{"compound": "SrMn(PO4)2", "space_group": "C2/m", "method": "r²SCAN+U", "modulus of rigidity [GPa]": 57, "Young's modulus E [GPa]": 140}
{"compound": "BaSc8As2Se8", "space_group": "P2/m", "method": "r²SCAN", "net magnetic moment μ [μB per atom]": 0.00}
{"compound": "SmNiAsO", "space_group": "P4/nmm", "method": "r²SCAN", "average volume per atom [Å3/atom]": 16.2}
{"compound": "La6Ac2O10NF", "space_group": "P2/m", "method": "r²SCAN", "compression modulus [GPa]": 111}
{"compound": "Ti2Sn2N", "space_group": "P63/mmc", "method": "r²SCAN", "calculated density [g/cc]": 6.87, "energy of cohesion [eV per atom]": 4.98, "density of states at the Fermi energy [per eV per atom]": 0.60}
{"compound": "Hf7AsO16", "space_group": "P1", "system": "(100) surface", "method": "r²SCAN", "surface energy σ [J m-2]": 1.14}
{"compound": "Dy5Lu3Ir2Al2", "space_group": "F-43m", "method": "r²SCAN", "average volume per atom [Å3/atom]": 24.7}
{"compound": "Ni3Al2Si3", "space_group": "R-3m", "method": "r²SCAN", "average volume per atom [Å3/atom]": 12.9}
{"compound": "CaCu2Ga2", "space_group": "I4/mmm", "system": "(001) surface", "method": "r²SCAN", "surface energy σ [J m-2]": 1.04}
{"compound": "KSrVO4", "space_group": "Pnma", "method": "r²SCAN", "calculated density [g/cc]": 3.72, "decomposition energy (negative if stable) [meV/atom]": -41, "energy of cohesion [eV per atom]": 5.55}
{"compound": "LaHg11", "space_group": "I41/amd", "method": "r²SCAN", "calculated density [g/cc]": 12.12, "decomposition energy (negative if stable) [meV/atom]": 91, "energy of cohesion [eV per atom]": 0.84, "density of states at the Fermi energy [per eV per atom]": 0.43}
{"compound": "SnGe3W4O16", "space_group": "R3", "method": "r²SCAN", "net magnetic moment μ [μB per atom]": 0.00}
{"compound": "CdZnSeS", "space_group": "Pca21", "method": "the study of doping limits (r²SCAN+rVV10, against HSE06's band edges)", "p-type pinning energy relative to the VBM [eV]": -0.35, "n-type doping limit below the conduction band minimum [eV]": -0.37, "max(n-type doping limit below CBM, p-type doping limit above VBM) [eV]": -0.35}
{"compound": "BaLaSe2", "space_group": "R-3m", "method": "r²SCAN", "net magnetic moment μ [μB per atom]": 0.00}
{"compound": "Sr5(AsO4)3Cl", "space_group": "P63/m", "method": "HSE06", "computed smallest valence-to-conduction band separation at the same k-point [eV]": 6.05}
{"compound": "Sb3TeBr7", "space_group": "P3m1", "method": "HSE06", "computed bandgap [eV]": 2.26}
{"compound": "Tl2O", "space_group": "Immm", "experimental value": "Tl2O (R-3m): volume = 22.51 Å³/atom (diffraction)", "method": "r²SCAN", "average volume per atom [Å3/atom]": 27.7}
{"compound": "MgHgSi2N4", "space_group": "I-4", "method": "a fit to the RPA's screening (on r²SCAN's bands)", "screening wavenumber [Å⁻¹]": 1.42}
{"compound": "Rh2Pt3Bi2Sb4", "space_group": "P-3m1", "method": "r²SCAN+D3", "compression modulus [GPa]": 99}
{"compound": "Ba4Nb12O19", "space_group": "Cmmm", "method": "r²SCAN", "calculated density [g/cc]": 6.99, "decomposition energy (negative if stable) [meV/atom]": 18, "energy of cohesion [eV per atom]": 6.67, "density of states at the Fermi energy [per eV per atom]": 0.17}
{"compound": "Ba2H3(OH)", "space_group": "P21/m", "system": "(100) surface", "method": "r²SCAN+rVV10", "surface energy σ [J m-2]": 0.49}
{"compound": "AgCu2VTe4", "space_group": "P-42m", "method": "r²SCAN+rVV10", "net magnetic moment μ [μB per atom]": 0.00}
{"compound": "K2PbOTe", "space_group": "P-1", "system": "(100) surface", "method": "r²SCAN", "surface energy σ [J m-2]": 0.14}
{"compound": "HgBe7Te8", "space_group": "P-42m", "method": "r²SCAN", "E_f [eV per atom]": -0.40}